DFT results

formula; space group; case; experimental value; theory; remark; cell volume per atom [Å3/atom]
Na2SrSbH; P4/mmm, no. 123; -; -; PET-MAD-S 1.6 (machine-learned potential); -; 24
methane; I-43m, no. 217; under an applied pressure of 0.5 GPa; -; PBEsol+D3(BJ); -; 8
CoCuPd8; Cmmm; -; -; EAM (force field); -; 14
Cu2SiSe3; Imm2, no. 44; -; -; r²SCAN; -; 21
H2As2ZrO6; P-3m1, no. 164; -; -; rVV10; -; 14
Mg2CoSn; P6_3/mmc, no. 194; uniaxial strain ∥ [11-20]: +1%; -; SevenNet-0 (machine-learned potential); -; 18
Zn2Sn2SbP3; C2; -; -; r²SCAN; -; 25
RbNaH2I4; I222, no. 23; -; -; r²SCAN; -; 36
TiTa2NbC4; Pmm2, no. 25; -; -; MACE-MPA-0 (machine-learned potential); -; 11
RbScO2; P6_3/mmc, no. 194; -; volume 14.63 Å³/atom (diffraction); GGA-PBEsol; -; 14
W3Te5S; Cm, no. 8; -; -; r2SCAN+rVV10; -; 25
Al2AsSb; P3m1, no. 156; under biaxial strain of -1% in the (0001) plane; -; LDA+SOC; -; 25
Mn2FeIn; F-43m, no. 216; -; -; HSE; not the ground state; 17
MgSO4; Pmn21; -; MgSO4 (Pnma): volume 11.39 Å³/atom (300 K, diffraction); PET-MAD-S 1.6+D3(BJ) (machine-learned potential); -; 10
Li2BaS2; I4/mmm, no. 139; -; -; rSCAN; -; 20
aluminium vanadate; Fd-3m, no. 227; -; -; PET-MAD-S 1.6 (machine-learned potential); -; 11
NiGa2Se4; I-42m, no. 121; -; -; r²SCAN; -; 24
PtZn2; P-3m1; -; -; AM05; -; 14
magnesium germanium phosphide; I-42d, no. 122; -; -; HSE; -; 22
Hf3O; R-3c, no. 167; -; -; LDA; -; 16
InGa3P2Sb2; P3m1, no. 156; -; -; r²SCAN; -; 26
BZO; R-3, no. 148; -; BaZrO3 (Pm-3m): volume 14.73 Å³/atom (diffraction); LDA; -; 16
β-tin; I4_1/amd, no. 141; under biaxial strain of +1.6% in the (100) plane; unstrained Sn (I41/amd): volume 27.06 Å³/atom (298 K, diffraction); GGA-PBEsol; -; 27
TeO2; Fdd2; -; TeO2 (P41212): volume 14.66 Å³/atom (diffraction); GGA-PBEsol; doubtful: it relaxed to a cell whose proportions differ from the given one's by over 8%; 15
K2ThSb2; P-3m1, no. 164; -; -; MS1; -; 39
V2CrFe; Fm-3m, no. 225; -; -; r²SCAN; -; 12
GaAl2N3; P4/nmm, no. 129; under an applied pressure of 10 GPa; -; GGA-PBEsol; -; 8
Ba3SrSn2S8; C2, no. 5; -; -; GGA-PBEsol; -; 28
AlB3P4; R3m; -; -; r2SCAN+SOC; -; 14
Nb2MoRu9; P-3m1, no. 164; -; -; HSEsol; -; 14
gallium niobate; C2/m, no. 12; -; GaNbO4 (C2): volume 12.59 Å³/atom (diffraction); HSE; -; 12
TaNb6Ag; Pm-3, no. 200; -; -; GGA-PBEsol; -; 18